GGA-PBEsol predicts that Ni₂F₅ (C2/c) has an average nearest-neighbor distance at the 6-coordinate Ni site of 1.930 Å.
vdW-DF gives Ni6AlSe2 (I4mm) (on the lattice of Ni6AlTe2) a theoretical bandgap energy of 0.00 eV.
r2SCAN+D3(BJ) gives C₂₄H₁₅F₆O₈PSe₈ (P1̄) a compression modulus of 17 GPa.
r²SCAN predicts that Ni₄BGe (P4/mmm) has a calculated density of 7.854 g/cm3, a mean nearest-neighbour (NN) spacing of 2.150 Å, a lattice constant a of 3.504 Å, a c-axis length of 5.479 Å and an average nearest-neighbor distance at the 8-coordinate Ge site of 2.347 Å.
HSE12 predicts that In₃SrBa₂Ge₃H₃ (R3) has a theoretical smallest valence-to-conduction band gap at the same k-point of 1.186 eV and a median photon energy of the optical transitions of 3.324 eV.
GGA-PBEsol predicts that La₂S₂HF (P6̄m2) has an elastic stiffness constant C13 of 51.12 GPa, an elastic stiffness constant C33 of 120.0 GPa, an elastic stiffness constant C44 of 53.00 GPa, a Poisson's ratio from the Hill-averaged bulk and shear moduli of 0.261, a polycrystalline longitudinal sound velocity of 5.389 km/s and a polycrystalline transverse sound velocity of 3.064 km/s.
GW (G₀W₀@PBEsol) predicts that sellaite (magnesium difluoride) has a theoretical smallest valence-to-conduction band gap at the same k-point of 11.39 eV. In experiments on it, the band gap is 12.4 eV (reflectance).
r²SCAN predicts that Hf₂Ag₄Se₅S (Pm) (remark: doubtful) has an orientationally averaged effective hole mass (harmonic average) of 0.552 m0.